DFT results

Crystal & Symmetry & Case & Method & Remark & Result & experiment \\
\hline
ordered In0.5Al1.5O3 & R3 & +1.6% biaxial strain in the (0001) plane & DFT (PBEsol) & - & average volume per atom 9.7 A^3/atom & - \\
Al2NP & P-6m2 & - & DFT-LDA & - & average volume per atom 19.1 A^3/atom & - \\
vacancy-ordered double perovskite potassium hexabromostannate & Fm-3m & - & DFT (r2SCAN) & - & theoretical direct gap E_g,dir 1.586 eV & - \\
VFe3N & Pm-3m & - & MACE-MPA-0 (machine-learned potential) & - & average volume per atom 10.5 A^3/atom & - \\
YbScSi2 & Amm2 & - & DFT (PBE) & 4f levels left out & theoretical bandgap 0.00 eV & - \\
MgZnO2 & C2/c & - & DFT (PBEsol) & - & relative energy vs. C2/m ordering -0.053 meV/atom & - \\
strontium titanate & P4mm & +1.6% biaxial strain in the (001) plane, other dimensions held & DFT (PBEsol) & - & electron band mass 0.57 m0 & SrTiO3 (Pm-3m): electron mass 1.8 mₑ (roughly, a density-of-states mass, at light doping, below 9 K, from the electronic specific heat, on Nb-doped single crystals) \\
Cd3Ga2SnO8 & Cm & -1% biaxial strain in the (100) plane & DFT (PBE) & - & energy difference ΔE with respect to the unstrained lattice 1.721 meV/atom; mean in-plane stress (negative in compression) -1.918 GPa & - \\
ScSbSeTe2 & Cm & - & DFT (PBEsol) & - & m_h* (harmonic average over directions) 0.240 m0 & - \\
tin dioxide & - & 2D sheet, -1% uniaxial strain in its plane, at right angles to a shortest lattice vector & DFT (PBE) & doubtful & m_h* (harmonic average over directions) 3.735 m0 & - \\
CdI2-type magnesium bromide & - & - & PET-MAD-S 1.6+D3(BJ) (machine-learned potential) & without LO-TO splitting & highest optical phonon frequency at Γ 320 cm^-1 & - \\
ZrNb2N3 & C2/m & - & DFT (PBE) & - & mean density of states in a window of roughly ±0.4 eV centred on E_F 0.334 states/eV per atom & - \\
Sb4S3SeTe2 & - & sheet, -2.4% uniaxial strain in its plane, at right angles to a shortest lattice vector & PET-MAD-S 1.6+D3(BJ) (machine-learned potential) & - & energy difference ΔE with respect to the unstrained lattice 1.745 meV/atom; uniaxial stress as force per unit width (positive for tension) -0.835 N/m & - \\
C3Si2 & R3m & -3% biaxial strain in the (11-20) plane & DFT (PBE) & doubtful: the gap is so narrow that the bands may be crossed or inverted & theoretical direct gap E_g,dir 1.417 eV & - \\
Li3AlGa2S3Se3 & Cm & on the lattice of In3AlGa2S3Se3 & hybrid DFT (HSE06) & - & theoretical direct gap E_g,dir 2.126 eV & - \\
ordered Ga0.5Al0.5As0.5Sb0.5 & R3m & -1% biaxial strain in the (0001) plane & PET-OMat-S (machine-learned potential) & - & lowest optical phonon frequency at Γ (imaginary shown as negative) 50.92 cm^-1 & - \\
GeSi3O8 & Fmm2 & - & DFT (r2SCAN) & - & electron band mass 0.62 m0 & - \\
InGaAlSb3 & P3m1 & +1.2% uniaxial strain along [11-20] & DFT (PBEsol) & - & lowest optical phonon frequency at Γ (imaginary shown as negative) 32.86 cm^-1 & - \\
ordered CdS0.5Se0.5 & R3m & - & optB86b-vdW+U & - & m_h* (harmonic average over directions) 0.185 m0 & - \\
ordered GeS0.5Se0.5 & - & 2D sheet, +2.4% biaxial strain in its plane & PET-OMat-S (machine-learned potential) & - & energy difference ΔE with respect to the unstrained lattice 6.378 meV/atom; average in-plane stress σ_2D (+ tensile, − compressive) 0.926 N/m & - \\
LuFe6GaGe5 & P-6m2 & - & DFT (PBE) & - & average volume per atom 13.8 A^3/atom & - \\
BiSc2AlO6 & R3 & on the lattice of BiFe2AlO6 & DFT (r2SCAN) & - & m_h* (harmonic average over directions) 3.329 m0 & - \\
CrSO6 & P4mm & - & DFT (PBEsol) & - & mean density of states in a window of roughly ±0.2 eV centred on E_F 0.152 states/eV per atom & - \\
pyrite-type silica & Pa-3 & at 8 GPa & DFT (PBE) & - & average volume per atom 7.4 A^3/atom & SiO2 (P3121) at ambient pressure: volume 12.56 Å³/atom (diffraction) \\